{"compound": "HfNb2N3", "space_group": "I4/mmm, tetragonal", "system": "keeping the HfZr2N3 lattice", "method": "DFT (LDA)", "remark": "doubtful", "near-Fermi-level density of states (DOS, window half-width ≈ 0.2 eV) [states/eV per atom]": 0.426}
{"compound": "NiSi2", "space_group": "Fm-3m", "system": "-0.75% uniaxial strain along [001]", "method": "DFT (PBE)", "atomic volume [Å3/atom]": 13.4, "observed": "unstrained NiSi2 (Fm-3m): volume 13.17 Å³/atom (diffraction)"}
{"compound": "delta′-LiAl3", "space_group": "Pm-3m, cubic", "method": "DFT (r2SCAN)", "near-Fermi-level density of states (DOS, window half-width ≈ 0.2 eV) [states/eV per atom]": 0.294, "mean magnitude of the group velocity on the Fermi surface [10⁵ m/s]": 12.59}
{"compound": "Li2PdO2", "space_group": "Immm, orthorhombic", "system": "ε_[010] = -2.25%, uniaxial", "method": "LAK", "atomic volume [Å3/atom]": 10.5, "observed": "unstrained Li2PdO2 (Immm): volume 10.41 Å³/atom (diffraction)"}
{"compound": "GeSiC2", "space_group": "P-4m2, tetragonal", "system": "under biaxial strain of +1% in the (100) plane", "method": "DFT (PBE)", "atomic volume [Å3/atom]": 11.6}
{"compound": "wurtzite boron phosphide", "system": "under biaxial strain of -2.4% in the (11-20) plane", "method": "DFT (PBEsol)", "calculated bandgap [eV]": 0.37, "observed": "unstrained BP (F-43m): band gap 2.1 eV (indirect)"}
{"compound": "LaAg", "space_group": "Pm-3m, cubic", "system": "keeping the LaZn lattice", "method": "DFT (PBEsol)", "calculated bandgap [eV]": 0.00, "observed": "unstrained LaAg (Pm-3m): band gap 0 eV (a metal, no gap)"}
{"compound": "InGaN2", "space_group": "P3m1", "system": "-2% biaxial strain in the (0001) plane", "method": "DFT (PBEsol)", "c33 [GPa]": 348.8, "c44 [GPa]": 56.20, "strain-induced change in total energy [meV/atom]": 11.28, "mean in-plane stress σ∥ (positive = tensile) [GPa]": -6.463, "isotropic Poisson ratio (VRH)": 0.318, "longitudinal acoustic velocity (polycrystalline average) [km/s]": 6.298}
{"compound": "Y4Bi3As", "space_group": "Pm-3m, cubic", "method": "DFT (LDA)", "remark": "doubtful: it includes the strain energy of another functional's geometry", "ΔEf [eV per atom]": -1.14}
{"compound": "rock salt calcium telluride", "system": "external pressure of 0.5 GPa", "method": "rev-vdW-DF2", "me* [m_0]": 0.35}
{"compound": "PbTiO3", "space_group": "P4mm", "system": "at 8 GPa", "method": "PBEsol on HSE06 bands + SOC", "hole mobility at 300 K averaged over x, y and z [cm²/Vs]": 132.6, "hole drift mobility μp (⊥ c, T = 300 K) [cm²/Vs]": 161.1, "hole mobility along the c axis at 300 K [cm²/Vs]": 75.54}
{"compound": "rock salt lithium chloride", "space_group": "Fm-3m, cubic", "system": "external pressure of 5 GPa", "method": "DFT (PBE)", "B0 [GPa]": 52, "observed": "LiCl (rocksalt, Fm-3m) at ambient pressure: bulk modulus 29.8 GPa (298 K, isothermal, from compiled compressibilities)"}
{"compound": "AuPd2Sn", "space_group": "P-6m2", "method": "DFT (PBE)", "near-Fermi-level density of states (DOS, window half-width ≈ 0.2 eV) [states/eV per atom]": 0.332, "mean magnitude of the group velocity on the Fermi surface [10⁵ m/s]": 6.594}
{"compound": "Al3PAs2", "space_group": "I-4m2", "method": "HSE06@PBE", "calculated lowest direct bandgap [eV]": 2.519}
{"compound": "B3 beryllium selenide", "system": "ε_[110] = -1.2%, uniaxial", "method": "SCAN", "calculated lowest direct bandgap [eV]": 4.983, "observed": "unstrained BeSe (zincblende, F-43m): smallest direct gap 5.5 eV (direct gap at zone centre)"}
{"compound": "TaMo3", "space_group": "P4/mmm", "method": "DFT (PBEsol)", "remark": "doubtful", "near-Fermi-level density of states (DOS, window half-width ≈ 0.2 eV) [states/eV per atom]": 0.513}
{"compound": "SrMg2Sb2", "space_group": "P-3m1", "system": "on the lattice of SrMg2Bi2", "method": "DFT (PBEsol)", "calculated lowest direct bandgap [eV]": 1.365}
{"compound": "zinc blende gallium arsenide", "space_group": "F-43m, cubic", "system": "under biaxial strain of -2% in the (001) plane", "method": "PBEsol on HSE06 bands + SOC", "direction-averaged μe at 300 K [cm²/Vs]": 8445, "average in-plane electron mobility at 300 K (strain plane) [cm²/Vs]": 8598, "electron mobility perpendicular to the strained plane at 300 K [cm²/Vs]": 8138, "hole mobility at 300 K averaged over x, y and z [cm²/Vs]": 848.4, "average hole drift mobility in the plane of strain at 300 K [cm²/Vs]": 991.7, "hole mobility μh normal to the plane of strain at 300 K [cm²/Vs]": 561.7, "observed": "unstrained GaAs (F-43m): hole mobility 400 cm²/(V s) (bulk); unstrained GaAs (ZnS type, F-43m): electron mobility 8500 cm²/(V s)"}
{"compound": "BaCu2Se2", "space_group": "I4/mmm, tetragonal", "method": "DFT (PBE)", "atomic volume [Å3/atom]": 22.1, "observed": "volume 21.52 Å³/atom (diffraction)"}
{"compound": "antifluorite magnesium plumbide", "method": "LAK", "atomic volume [Å3/atom]": 28.2, "observed": "volume 26.62 Å³/atom (diffraction)"}
{"compound": "TaWN", "space_group": "P3m1, trigonal", "method": "DFT (PBEsol)", "c13 [GPa]": 289.1, "c33 [GPa]": 452.3, "c44 [GPa]": 110.5, "orientationally averaged unscreened plasma frequency [eV]": 7.284, "intraband plasma energy for polarisation parallel to the basal plane [eV]": 6.874, "Drude plasma frequency for light polarized along c [eV]": 8.041}
{"compound": "YRu3B2", "space_group": "P6/mmm", "method": "PET-OMAD-S (machine-learned potential)", "c44 [GPa]": 110.7, "isotropic Poisson ratio (VRH)": 0.311, "longitudinal acoustic velocity (polycrystalline average) [km/s]": 6.314, "aggregate shear-wave velocity VS [km/s]": 3.304, "Debye temperature (elastic) [K]": 469.9, "observed": "Debye temperature 420 K (polycrystal, calorimetric, low-temperature heat capacity)"}
{"compound": "PtS (platinum(II) sulfide)", "space_group": "P4_2/mmc, tetragonal", "system": "ε_[001] = -1.5%, uniaxial", "method": "revTPSS", "strain-induced change in total energy [meV/atom]": 2.292, "uniaxial tensile stress (negative in compression) [GPa]": -2.633}
{"compound": "Ti2AlN", "space_group": "P6_3/mmc, hexagonal", "system": "(0001) in-plane biaxial strain of +1%, no out-of-plane cell relaxation", "method": "DFT (PBEsol)", "near-Fermi-level density of states (DOS, window half-width ≈ 0.2 eV) [states/eV per atom]": 0.473, "strain-induced change in total energy [meV/atom]": 3.151, "mean in-plane stress σ∥ (positive = tensile) [GPa]": 3.856}